compound, symmetry, case, functional, remark, result, experiment
rhombohedral lithium calcium lead chloride (Li2CaPbCl6), R3, "Na-on-Li substitution (NaLi) (site 2 of 2), 1 in 8", MS0, -, calculated largest E_g near the Fermi energy 4.543 eV; calculated highest occupied to lowest unoccupied eigenvalue gap 4.543 eV, -
gallium arsenide (GaAs), -, -, r2SCAN+D3(BJ), -, calculated largest E_g near the Fermi energy 1.078 eV; calculated highest occupied to lowest unoccupied eigenvalue gap 1.078 eV, "band gap = 1.43 eV (sphalerite, at Γ)"
tetragonal silver cadmium gallium selenide (AgCd2GaSe4), I-42m, "Al-on-Ga substitution (AlGa), 1 in 5", r2SCAN+D3(BJ), -, calculated largest E_g near the Fermi energy 1.003 eV; calculated highest occupied to lowest unoccupied eigenvalue gap 1.003 eV, "undoped AgCd2GaSe4 (Pmn21): band gap = 1.7 eV (293 K, optical absorption edge)"
trigonal sodium hexafluorotitanate (Na2TiF6), P-31m, "O-on-F substitution (OF), 1 in 18", DFT (r2SCAN), doubtful, calculated largest E_g near the Fermi energy 2.002 eV, -
triclinic NbSi7N8O4, P1, middle pair, HISS, doubtful, calculated largest E_g near the Fermi energy 2.964 eV, -
BaZnCO3F2, P63/m, "Br substituting for F, 1 in 12", HISS, -, calculated largest E_g near the Fermi energy 7.393 eV; calculated highest occupied to lowest unoccupied eigenvalue gap 7.393 eV, -
zircon (ZrSiO4), -, "Li-on-Zr substitution (LiZr), 1 in 6", PBE0, -, calculated largest E_g near the Fermi energy 5.099 eV; calculated highest occupied to lowest unoccupied eigenvalue gap 0.000 eV; net magnetic moment of the simulation cell (spin only) 3 Bohr magnetons; highest spin magnetic moment among all atomic sites 0.390 Bohr magnetons, "undoped ZrSiO4 (body-centred tetragonal, I41/amd): band gap = 6.5 eV (approximate)"
monoclinic lead tin selenide (Pb4SnSe5), C2/m, "neutral Se-on-Pb antisite (SePb) (site 1 of 2), 30-atom cell", hybrid DFT (HSE06), -, calculated largest E_g near the Fermi energy 0.377 eV, -
monoclinic ordered Mg0.5Hg0.5S, Cm, "Cu-on-Mg substitution (CuMg) (site 2 of 2), 1 in 8", r2SCAN+D3(BJ)-ATM, doubtful, calculated largest E_g near the Fermi energy 0.986 eV, -
α-Ga2O3, R-3c, "Au substituting for Ga, 25% Au", DFT (LDA), doubtful, calculated largest E_g near the Fermi energy 0.873 eV, "undoped Ga2O3 (α, corundum, R-3c): band gap = 5.1 eV"
monoclinic indium gallium aluminum arsenide (In3GaAl4As8), Pm, "B-on-Al substitution (BAl) (site 2 of 4), 6.25% B", DD-r2SCANH, -, calculated largest E_g near the Fermi energy 1.624 eV; calculated highest occupied to lowest unoccupied eigenvalue gap 1.624 eV, -
trigonal Mg6La3Zn3AsP8, P31m, close pair, DFT (r2SCAN), -, calculated largest E_g near the Fermi energy 0.821 eV; calculated highest occupied to lowest unoccupied eigenvalue gap 0.821 eV, -